Simulation summary

Q: What does MS0 give for InGa3P3As (R3m) (-1% biaxial strain in the (0001) plane) (remark: doubtful: the differences between the cells may be largely numerical noise or rounding)?
A: The computed smallest direct gap is 0.677 eV.

Q: What does PET-MAD-S 1.6 (machine-learned potential) give for NbMo2RuN4 (P3m1)?
A: The Voigt–Reuss–Hill shear modulus is 133.7 GPa, the Hill Young's modulus E_H is 345.1 GPa, the stiffness matrix element C11 is 389.2 GPa, the stiffness matrix element C12 is 215.7 GPa, the stiffness matrix element C13 is 171.2 GPa and the stiffness matrix element C33 is 600.7 GPa.

Task: estimate the PET-MAD-S 1.6 (machine-learned potential) result for MgCd₂WO₆ (R3, #146) (sheared by +1.5% between the [0001] and [11-20] axes).
Answer: energy difference ΔE with respect to the unstrained lattice 0.520 meV/atom and τ 0.989 GPa

Q: What does rev-vdW-DF2 give for HfSn2C3 (P3m1)?
A: The electron band mass is 0.54 m_0.

Task: estimate the B3LYP result for NaLiTeO₄ (I-4, #82) (+2.4% strain along [110], no Poisson relaxation).
Answer: softest optical mode frequency at q = 0 (negative if unstable) 141.5 cm⁻¹

Task: estimate the r²SCAN result for ordered Sn₀.₅Ge₀.₅ (P-6m2, #187).
Answer: average volume per atom 28.8 Å³ per atom

Experimentally, NaTi2BiO6 (alloy, R3c) has a refractive index of 2.321 (film, transmission fringes).
Task: estimate the r²SCAN result for NaTi2BiO6 (R3).
Answer: softest optical mode frequency at q = 0 (negative if unstable) 93.10 cm⁻¹, mean high-frequency relative permittivity 5.918, direction-averaged n(0) 2.433 and n_e − n_o -0.217

Task: estimate the GGA-PBEsol result for TiNb2Pt (Ama2).
Answer: formation energy per atom -0.55 eV atom⁻¹

Task: estimate the HSE12s+SOC result for ZrIrCuZn (I-4m2) (on the lattice of ZrIrPtZn).
Answer: N(E) within ~0.2 eV of E_F 0.476 states/eV per atom and Fermi velocity averaged over the Fermi surface 3.506 10⁵ m/s

Q: What does r²SCAN+D3(BJ)-ATM give for SrCaSc₄O₈ (F-43m, #216)?
A: The average volume per atom is 13.6 Å³ per atom.

Task: estimate the r²SCAN result for Ba₂Ag₅LaSe₅S (Cm, #8).
Answer: ε_s 14.5

Task: estimate the GGA-PBEsol result for Ta₄Cu₃AgAl₄ (P2/m, #10).
Answer: average volume per atom 14.6 Å³ per atom

In experiments on ZrO2 (P21/c), the smallest direct gap is 5.3 eV (monoclinic, electron energy loss spectroscopy).
Q: What does GW (G₀W₀@HSE06) give for baddeleyite (zirconia)?
A: The computed smallest direct gap is 5.707 eV.

Task: estimate the AK13 result for wolframite-type scandium niobate (P2/c, #13).
Answer: mean high-frequency relative permittivity 5.023 and direction-averaged n(0) 2.241

Q: What does HSE give for Al₄GaP₄As (Imm2, #44)?
A: The computed energy gap is 2.18 eV.

Q: What does DFT-LDA give for LaNi₃Cu₂ (P6/mmm, #191)?
A: The N(E) within ~0.2 eV of E_F is 0.573 states/eV per atom.

Task: estimate the MS-PBEl result for C40 niobium disilicide (P6₄22, #181).
Answer: N(E) within ~0.2 eV of E_F 0.371 states/eV per atom

Task: estimate the PET-OMAD-S (machine-learned potential) result for Y3GaAlSb5 (R3m).
Answer: average volume per atom 35.3 Å³ per atom

Task: estimate the r²SCAN-L result for MgGeAs2 (Pna21).
Answer: computed smallest direct gap 1.097 eV

Task: estimate the TPSS result for MgCdZnTe₃ (R3m, #160).
Answer: average volume per atom 33.1 Å³ per atom

Task: estimate the PET-OMAD-S+D3(BJ) (machine-learned potential) result for TlNaTeBr₄Cl₂ (C2, #5) (remark: doubtful: it relaxed to a cell whose proportions differ from the given one's by over 8%; without LO-TO splitting).
Answer: highest-frequency Γ mode without LO–TO splitting 243 cm⁻¹

Q: What does r²SCAN give for TiAgF₆ (P-1, #2) (biaxial ε_∥ = +1%, (001) plane)?
A: The largest atomic spin magnetic moment is 0.648 μ_B.

Task: estimate the SevenNet-l3i5 (machine-learned potential) result for Mg₄ZnS₄Te (I-4, #82).
Answer: stiffness matrix element C44 25.71 GPa, highest Γ-point phonon frequency of the simulation cell 331.4 cm⁻¹, alloy formation enthalpy from the I-4 parent compounds Zn₅S₄Te and Mg₅S₄Te 16.60 meV/atom, ν (Hill average) 0.337, longitudinal sound velocity v_l (polycrystalline) 5.179 km s⁻¹ and aggregate shear-wave velocity V_S 2.568 km s⁻¹

Q: What does TASK give for KF₃ (R-3m, #166) (remark: doubtful)?
A: The hole effective mass (harmonic mean over directions) is 8.601 m_0.

Task: estimate the MS-B86bl result for Ca₂LaRuO₆ (P-1, #2) (in the unit cell of Ba₂LaRuO₆) (remark: doubtful: the cells may differ in a second way, such as a distortion that only some of them made, so their differences needn't come from the stated change).
Answer: computed energy gap 0.97 eV

Q: What does GGA-PBEsol give for YGeS (P4/nmm, #129)?
A: The formation energy per atom is -1.45 eV atom⁻¹.

Task: estimate the GGA-PBEsol result for YAgTe2 (P212121).
Answer: formation energy per atom -0.90 eV atom⁻¹

Task: estimate the r²SCAN result for CaTi₂O₅ (C2, #5) (remark: without LO-TO splitting).
Answer: highest-frequency Γ mode without LO–TO splitting 850 cm⁻¹

Q: What does HSE give for Pb₂CuAuO₄ (P4/mmm, #123) (remark: without LO-TO splitting)?
A: The highest-frequency Γ mode without LO–TO splitting is 676 cm⁻¹.

Q: What does PET-OMAD-S (machine-learned potential) give for CuAuSn (I4/mmm, #139) (biaxial ε_∥ = +1.5%, (001) plane)?
A: The softest optical mode frequency at q = 0 (negative if unstable) is 16.83 cm⁻¹.

Q: What does r²SCANh give for ordered HgS₀.₄Te₀.₆ (Imm2, #44) (in the unit cell of Cd₅S₂Te₃)?
A: The computed energy gap is 0.00 eV.

Task: estimate the GGA-PBEsol result for BaAs2N (C2/m).
Answer: θ_D^el 225.3 K